First-principles data

rhombohedral Zr2WV3 [R-3m] / PBEsol / bulk modulus 171 GPa
trigonal Sn3C [P-3m1] / PBEsol (remark: without LO-TO splitting) / highest zone-center phonon 577 cm⁻¹
trigonal MoCl6 [P-31m], at 1 GPa / PET-OMAD-S+D3(BJ) (machine-learned potential) / lowest optical phonon at the zone centre (negative if imaginary) 89.77 cm⁻¹
GaAlSb2 [P-4m2] / PET-OMAD-S (machine-learned potential) / shear modulus (Hill average) 27.83 GPa / Young's modulus (Hill average) 69.99 GPa / elastic constant C11 90.65 GPa / elastic constant C12 17.57 GPa / elastic constant C13 35.63 GPa / elastic constant C33 73.45 GPa
ZrPdIn5 [P4/mmm] / HSE06 / calculated band gap 0.00 eV
tetragonal RbK2ReO4 [I-4], +0.8% equibiaxial strain in (001) / PBEsol / volume 19.3 Å³ per atom
orthorhombic WSbO4 [Pnc2] / r²SCAN (remark: doubtful: two programs disagree under PBEsol) / mean distance to the nearest neighbour 1.863 Å / lattice constant a 6.298 Å / lattice constant b 5.276 Å / mean distance from the Sb site to its 6 nearest neighbours 2.635 Å
tetragonal Ti2HfGa5 [I4mm] / optB88-vdW (remark: doubtful: it includes the strain energy of another functional's geometry) / formation energy -0.30 eV per atom
monoclinic GeTiO4 [Cc] / r²SCAN (remark: without LO-TO splitting) / highest zone-center phonon 1023 cm⁻¹
rhombohedral ScAuS2 [R3m] / PBEsol+U (remark: doubtful) / mean electronic relative permittivity 11.96 / long-wavelength refractive index (mean over directions) 3.458
Cu2CdSnS2Se2 [Fmm2] / PBEsol / shear modulus (Hill average) 23.17 GPa / Young's modulus (Hill average) 62.44 GPa / Poisson's ratio (Hill average) 0.348 / longitudinal speed of sound in a polycrystal 4.285 km/s / transverse speed of sound in a polycrystal 2.070 km/s / elastic Debye temperature 246.2 K
tetragonal CsNaMg2Sb2 [P4mm] / PBEsol (remark: doubtful) / static dielectric constant 13.7
rhombohedral RbAlSe2 [R-3m] / SCAN (remark: doubtful) / electron effective mass 0.36 electron masses
tetragonal MnAlSi [I4/mmm] / HSE12s / calculated band gap 0.00 eV
zincite (ZnO), +1.6% equibiaxial strain in (10-10) / GLLB-SC / calculated band gap 2.22 eV; vs experimental value: unstrained ZnO (P63mc): band gap = 3.37 eV (powder, 10 K, photoluminescence)
monoclinic Sc3IrPt2 [C2/m] / PBEsol (remark: doubtful: the cells may differ in a second way, such as a distortion that only some of them made, so their differences needn't come from the stated change) / density of states within about 0.4 eV of the Fermi level 0.575 states/eV per atom
rhombohedral Hg5S3Te2 [R3m] / PET-OMAD-S (machine-learned potential) / shear modulus (Hill average) 12.72 GPa / Young's modulus (Hill average) 35.04 GPa / elastic constant C11 67.25 GPa / elastic constant C12 37.06 GPa / elastic constant C13 34.32 GPa / elastic constant C33 82.36 GPa
cubic HfAuAl [F-43m] / PBEsol / volume 20.0 Å³ per atom
Ba2OPo [P4/nmm] / r²SCAN / static dielectric constant 16.5
zinc-blende CoN, at 12 GPa / vdW-DF / volume 9.6 Å³ per atom
tetragonal RbKMg2Sb2 [P4mm] / MACE-MPA-0 (machine-learned potential) / volume 33.9 Å³ per atom
cubic CsCaBr3, ε_[001] = -0.5%, uniaxial / PBEsol (remark: without LO-TO splitting) / highest zone-center phonon 215 cm⁻¹
orthorhombic Al2BAs3 [Imm2], +1% equibiaxial strain in (100) / HSE06 / calculated band gap 1.40 eV
tetragonal In2OTe2 [I41md] / PBEsol (remark: doubtful: the cell is unstable against strain in DFT) / elastic constant C11 58.98 GPa / elastic constant C12 17.51 GPa / elastic constant C13 6.39 GPa / elastic constant C33 27.71 GPa / elastic constant C44 7.05 GPa
tetragonal In2Al2PAs3 [P-4m2] / HSE06 / lattice constant a 4.128 Å / lattice constant c 11.69 Å / density 4.496 g/cm³ / mean distance to the nearest neighbour 2.502 Å
In2AlP3 [C2221] / HSE06 / calculated band gap 2.19 eV
hexagonal WPt5 [P-62m], ε_[1-100] = +1%, uniaxial / r2SCAN+SOC / density of states within about 0.2 eV of the Fermi level 0.992 states/eV per atom / energy relative to the unstrained cell 1.225 meV/atom / uniaxial stress, positive in tension 2.538 GPa
tetragonal LiCu2PSe4 [I-42m] / r²SCAN / density 4.702 g/cm³ / mean distance to the nearest neighbour 2.331 Å / lattice constant a 5.736 Å / lattice constant c 10.33 Å / mean distance from the Li site to its 4 nearest neighbours 2.587 Å
Ti3Zn2Ga [P-3m1] / r2SCAN+SOC / volume 15.3 Å³ per atom
orthorhombic CaMgAgAuGa [C2221] / PBEsol / formation energy -0.43 eV per atom
orthorhombic CoB [Pnma] / LDA / density of states within about 0.2 eV of the Fermi level 0.178 states/eV per atom / energy relative to the Cmcm structure -28.06 meV/atom
tetragonal YNbO4 [I41/a] / BEEF-vdW / formation energy -3.27 eV per atom